| compound | space group | case | experiment | theory | result |
|---|---|---|---|---|---|
| L12 Fe3Ga | Pm-3m | - | Fe3Ga (Fm-3m): ordered moment = 2.5 μB (for Fe) | r2SCAN meta-GGA | density of states N(E) averaged over approximately E_F ± 0.2 eV 0.417 states/eV per atom; average Fermi velocity 3.588 10⁵ m/s; spin polarization near the Fermi level -36.41 %; maximum local spin moment 2.617 Bohr magnetons |
| PtSi2Zr | Pmn21 | substitutional As impurity at the Si site (AsSi) (next to 4 Pt, 3 Si and 3 Zr), 25% As doping | - | r2SCAN meta-GGA | density of states N(E) averaged over approximately E_F ± 0.4 eV 0.460 states/eV per atom |